Computed values

Calculations on MnB2 in P6/mmm with PBEsol yield a mean atomic volume of 7.4 A^3/atom. In the lab, MnB2 (P6/mmm) shows a volume of 7.93 Å³/atom (diffraction). Calculations on HfZr3N4 in C2/m with LDA yield a N(E) within ~0.2 eV of EF of 0.313 states/eV per atom. With LDA, we obtain for ordered Si3.5Ge0.5C3 in Imm2, orthorhombic a N(E) within ~0.4 eV of EF of 0.071 states/eV per atom. With RPBE, we obtain for NaSnP in P63mc, hexagonal an elastic stiffness constant C33 of 32.88 GPa, an elastic stiffness constant C44 of 7.51 GPa, a Poisson's ratio νH in the Hill approximation of 0.245, a polycrystalline longitudinal sound velocity of 3.569 km s⁻¹, a speed of sound (shear waves, polycrystal) of 2.074 km s⁻¹ and a θD from the mean sound velocity of 226.8 K. With PBEsol, we obtain for GaAlN2 in P3m1 (-1% biaxial strain in the (11-20) plane) a unit-cell parameter a of 3.128 Å, a unit-cell edge length c of 5.045 Å, a theoretical density of 4.806 g/cm3, a mean nearest-neighbor separation of 1.898 Å, a minimum first-shell coordination distance d_min of N of 1.887 Å and a largest N–ligand distance in the first coordination shell of 1.948 Å. Calculations on Ga6SbPTe4 in C2/m, monoclinic with PET-MAD-S 1.6 (machine-learned potential) yield a compression modulus of 55 GPa. With PET-MAD-S 1.6 (machine-learned potential), we obtain for Hf2Nb2C3N in R3m, rhombohedral a formation enthalpy of -1.11 eV/atom. With optB86b-vdW, we obtain for a sheet of GeSb2Se4 (biaxial strain ε∥ = +3.6%) (remark: doubtful) a work function of 5.24 eV. With PBEsol, we obtain for Ce3ZrO8 in C2/c, monoclinic (biaxial ε∥ = +3.6%, (010) plane) a mean atomic volume of 13.4 A^3/atom. Calculations on RbPb2PBr2 in P-6m2, hexagonal (biaxial ε∥ = -1%, (0001) plane) with PBE yield a calculated band gap Eg of 0.35 eV. Calculations on TiTaRu2 in P4/mmm, tetragonal (fixed TiWRu2 cell) with PBE yield a N(E) within ~0.2 eV of EF of 0.772 states/eV per atom and an average electron speed at the Fermi level of 4.173 10⁵ m/s. With PBEsol, we obtain for Al3P2As in P3m1 (-2.4% biaxial strain in the (0001) plane, other dimensions held) a strain energy Es of 16.41 meV atom⁻¹ and a half-trace of the in-plane stress tensor (compression negative) of -5.331 GPa. With LDA, we obtain for HfZr2S6 in P-3m1 (-4.5% biaxial strain in the (0001) plane, other dimensions held) a strain energy Es of 86.37 meV atom⁻¹ and a half-trace of the in-plane stress tensor (compression negative) of -19.23 GPa. Calculations on K4NaAgCl6 in Cmmm, orthorhombic with HSE06@PBE yield a calculated Eg (direct) of 5.161 eV. Calculations on GaAlBi2 in P3m1 with LDA yield a N(E) within ~0.2 eV of EF of 0.046 states/eV per atom. Calculations on ordered Ge2.5Si0.5N4 in F-43m, cubic (biaxial ε∥ = +2%, (111) plane) with PET-MAD-S 1.6 (machine-learned potential) yield a mean atomic volume of 9.9 A^3/atom.